Computed values

- In5GaS8 (I-4): PBEsol lowest zone-centre optic mode frequency (negative when imaginary) 17.57 cm^-1
- NaTlI2 (R3m): PBEsol elastic-constant Debye temperature TD 100.8 K
- La2PtSi3 (Imm2): r2SCAN average DOS within approximately ±0.2 eV of the Fermi level 0.390 states/eV per atom
- MgCd3O4 (P-43m), -0.75% uniaxial strain along [110]: HSE06 (remark: without LO-TO splitting) highest-frequency Γ mode without LO–TO splitting 507 cm^-1
- distrontium silicate (Sr2SiO4) (I4/mmm): LDA effective mass of electrons 0.53 m0
- LuAg2GaS4 (I-4): MACE-MPA-0 (machine-learned potential) stiffness matrix element C44 17.53 GPa, Poisson's ratio (Voigt–Reuss–Hill average) 0.382, polycrystalline P-wave velocity 3.628 km/s, transverse sound velocity vt of the polycrystalline aggregate 1.583 km/s, elastic-constant Debye temperature TD 183.7 K
- Ir2CoNi (C2/m): HSE06 V/N 13 A^3/atom
- TaTiMn4 (F-43m): LDA theoretical Eg 0.0 eV
- VMnSi2 (F-43m): MACE-MPA-0 (machine-learned potential) lowest zone-centre optic mode frequency (negative when imaginary) 61.62 cm^-1
- TiRuIrAl (F-43m): LDA lowest zone-centre optic mode frequency (negative when imaginary) 217.4 cm^-1
- rock-salt lead(II) telluride (Fm-3m), uniaxially strained by +1.5% along [110]: WC total energy per atom referenced to zero strain 1.118 meV/atom, uniaxial tensile stress (negative in compression) 0.705 GPa
- BaScSb (P4/nmm): PET-OMat-S (machine-learned potential) lowest zone-centre optic mode frequency (negative when imaginary) 56.94 cm^-1
- CuGePTe (R3m): HSE06 V/N 23 A^3/atom
- Ti3Cu2 (I4/mmm): PBEsol bulk elastic modulus 137 GPa
- InGa7Se6S2 (P3m1): LDA theoretical Eg 0.7 eV
- Y2Se2Te (Immm): PBEsol mh* (harmonic average over directions) 0.297 m0, arithmetic mean of the Voigt and Reuss shear moduli 22.54 GPa, Hill-averaged Young's modulus 57.15 GPa, Poisson's ratio (Voigt–Reuss–Hill average) 0.268, polycrystalline P-wave velocity 3.775 km/s
- Fe2Co (P-3m1): PBEsol V/N 11 A^3/atom
- CaCu4P2 (R-3m): r2SCAN+SOC V/N 15 A^3/atom
- Sr2RuHgO6 (C2/m): r2SCAN average nearest-neighbor distance at the 6-coordinate Hg site 2.338 angstrom
- half-Heusler ScPdBi: HSE06 (remark: doubtful: it includes the strain energy of another functional's geometry) formation energy from the elements -1.0 eV/atom
- ReCrB2 (Amm2): LDA V/N 9 A^3/atom
- Ti6O (P-31m), uniaxially strained by +2% along [11-20]: HSE06 V/N 15 A^3/atom; vs measured: unstrained Ti6O (P-31m): volume = 15.43 Å³/atom (diffraction)
- Sc5YN6 (Pmmm): r2SCAN (remark: doubtful) effective mass of electrons 0.23 m0
- antimony tritelluride (Sb2Te3) (P21/m): PBEsol formation energy from the elements -0.1 eV/atom; vs measured: Sb2Te3 (rhombohedral, R-3m): formation enthalpy = -56.5 kJ/mol (298 K)